crystal	space group	system	method	remark	result	measured
RbMgAs	P4/nmm	-	r2SCAN meta-GGA	without LO-TO splitting	ω_max(Γ) 294 cm-1	-
Ta4Cr3	P6/mmm	+1.2% uniaxial strain along [0001]	HSE06 hybrid DFT	-	lowest q = 0 optical phonon frequency ν_opt (minus sign if imaginary) 104.3 cm-1	-
Cs2HgBr	Cmcm	-	r²SCAN+SOC	-	formation energy -1.18 eV atom⁻¹	-
Ga2Al2Bi3Sb	C2	-	DFT (PBEsol)	-	bulk modulus B 45 GPa	-
Ag2HgSnS3Te	Cm	-	r²SCAN50	-	calculated bandgap 3.21 eV	-
CaRh2Zn2B	P4/mmm	-	vdW-DF-cx	-	formation energy -0.48 eV atom⁻¹	-
LaPdGa	P-6m2	-	r2SCAN meta-GGA	-	in-plane ρλ product 12.56 10⁻¹⁶ Ω m²; ρ × λ parallel to the c axis 11.62 10⁻¹⁶ Ω m²	-
W2MoGeC4	P3m1	-	DFT (PBEsol)	-	lowest q = 0 optical phonon frequency ν_opt (minus sign if imaginary) 45.73 cm-1	-
PbGe4Si	P3m1	-	optB88-vdW	-	N(E) within ~0.2 eV of EF 0.109 states/eV per atom	-
RbNaH2I4	I222	-	HSE06 hybrid DFT	without LO-TO splitting	ω_max(Γ) 721 cm-1	-
Ba2Rh	Fm-3m	-	optB88-vdW	-	cell volume per atom 33.5 A^3/atom	-
SrGe2I6	C2/m	-	rev-vdW-DF2	-	calculated bandgap 2.26 eV	-
CdCu6In	P-6m2	-	r²SCAN-L	doubtful	N(E) within ~0.2 eV of EF 0.333 states/eV per atom	-
CuAgGeS2Te	Cm	+3% isotropic strain within the (010) plane	N12	-	cell volume per atom 23.4 A^3/atom	-
silicon carbide (SiC)	P3m1	-	r2SCAN meta-GGA	-	cell volume per atom 10.3 A^3/atom	SiC (R3m): volume 10.33 Å³/atom (diffraction)
Cd2MnI5Cl	Cm	-	PBEsol+SOC	-	net magnetic moment μ 0.55 Bohr magnetons per atom	-